Task: estimate the PBE0 result for ordered Sc0.5In0.25Ga0.25N (space group P2_1/m, no. 11) (-1.6% biaxial strain in the (001) plane).
Answer: calculated lowest direct band-gap energy E_dir 3.249 eV

Q: What does r²SCAN+D3(BJ) give for orthorhombic Sb2Se3 (space group Pnma) (+3% biaxial strain in the (100) plane)?
A: The directionally averaged hole effective mass (harmonic mean) is 0.911 m_e, the strain energy per atom is 9.997 meV/atom and the average in-plane stress (tensile positive) is 1.851 GPa.

In experiments on PbTe (Fm-3m), the Poisson's ratio is 0.26, the longitudinal speed of sound is 2910 m/s (300 K, ultrasonic pulse-echo), the transverse speed of sound is 1610 m/s (rock-salt, ultrasonic) and the Debye temperature is 130 K (rock salt, 300 K).
Q: What does DFT (r2SCAN) give for altaite (PbTe)?
A: The Poisson's ratio (Voigt–Reuss–Hill average) is 0.244, the isotropic aggregate V_P is 3.146 km s⁻¹, the shear sound speed (polycrystalline) is 1.830 km s⁻¹ and the Debye temperature from elastic constants is 185.3 K.

Q: What does DFT-PBE give for ordered PdNiGe0.5Si1.5 (space group Pm, no. 6) (+1.5% uniaxial strain along [001])?
A: The lattice parameter a is 5.469 Å, the b lattice parameter is 3.412 Å, the c-axis lattice parameter is 6.053 Å, the mass density is 7.162 g cm⁻³, the mean nearest-neighbour (NN) spacing is 2.362 Å and the smallest first-neighbour distance of germanium is 2.427 Å.

Task: estimate the PBE+D3(BJ) result for Bi7AsSe4 (space group P3m1, no. 156).
Answer: calculated bandgap 0.00 eV

Q: What does DFT-PBEsol give for TaRu3O8 (space group Cmmm, no. 65)?
A: The volume is 10.8 Å3/atom.

Q: What does DFT (r2SCAN) give for SnSi2O6 (space group C222, no. 21) (on the lattice of GeSi2O6)?
A: The calculated bandgap is 4.00 eV.

Q: What does DFT (LDA) give for AlBAs2 (space group R3m, no. 160)?
A: The volume is 18.0 Å3/atom.

Q: What does DFT-PBE give for VMoTe4 (space group P-6m2, no. 187)?
A: The magnetization M is 0.16 μB per atom.

Experimentally, CrSe (P63/mmc) has an ordered moment of 2.9 μB (powder, for Cr, in the basal plane, neutron diffraction).
Task: estimate the DFT-PBE result for CrSe (space group P6_3/mmc, no. 194) (remark: not the ground state).
Answer: density of states N(E) averaged over approximately E_F ± 0.2 eV 0.712 states/eV per atom, mean magnitude of the group velocity on the Fermi surface 3.379 10⁵ m/s, spin polarization around the Fermi energy 44.69 % and largest local spin magnetic moment μ_spin 3.104 Bohr magnetons

Task: estimate the PET-OMAD-S (machine-learned potential) result for Li3PS2Se2 (space group P2_1, no. 4).
Answer: shear sound speed (polycrystalline) 1.923 km s⁻¹ and Debye temperature from elastic constants 233.4 K

Q: What does DFT-PBE give for La2O2Se (space group P-3m1, no. 164) (-3% biaxial strain in the (0001) plane)?
A: The strain along the (0001) plane normal is 2.499 %.